compound	symmetry	system	theory	remark	result	measured
rhombohedral Zn$_4$S$_3$Te	R3m, #160	-	B3LYP	-	computed widest gap near the Fermi level 1.503 eV; computed gap between filled and empty levels 1.503 eV	-
tetragonal RbCl$_2$ (rubidium chloride)	I4/mmm, #139	F dopant on a Cl site (F$_{\mathrm{Cl}}$) (6-fold site), substitution level 1/20	HSE06	-	computed widest gap near the Fermi level 3.589 eV; computed gap between filled and empty levels 3.589 eV	-
fergusonite lanthanum orthoniobate	-	-	HSE06	doubtful: this method may have relaxed the cell to another structure than the given one	computed widest gap near the Fermi level 5.700 eV; computed gap between filled and empty levels 5.700 eV	band gap 4.35 eV (monoclinic fergusonite, powder, UV-vis diffuse reflectance)
orthorhombic In$_2$GaAl$_2$As$_5$ (indium gallium aluminum arsenide)	Imm2, #44	-	PBEsol	-	computed widest gap near the Fermi level 0.519 eV; computed gap between filled and empty levels 0.519 eV	-
monoclinic zinc diarsenide	-	Li dopant on a Zn site (Li$_{\mathrm{Zn}}$) (site 1 of 2), substitution level 1/8	HSE06	-	computed widest gap near the Fermi level 0.662 eV; computed gap between filled and empty levels 0.000 eV	undoped ZnAs2 (P21/c): band gap 0.92 eV
monoclinic Pb$_3$CdSnS$_5$ (lead cadmium tin sulfide)	Cm, #8	neutral missing Pb atom (v$_{\mathrm{Pb}}$) (site 2 of 3), 30-site supercell	ωB97X	-	computed widest gap near the Fermi level 5.132 eV; computed gap between filled and empty levels 5.132 eV	-
β-gallium monosulfide	-	-	DD-RSH-CAM	-	computed widest gap near the Fermi level 2.729 eV; computed gap between filled and empty levels 2.729 eV	band gap 2.5 eV
orthorhombic Mg$_2$Zn$_5$O$_7$ (magnesium zinc oxide)	Immm, #71	Cu dopant on a Zn site (Cu$_{\mathrm{Zn}}$) (site 2 of 3), 10% Cu doping	HSE06	-	computed widest gap near the Fermi level 3.274 eV; computed gap between filled and empty levels 3.274 eV; net spin moment of the cell 1 μB; largest spin moment on one atom 0.727 μB	-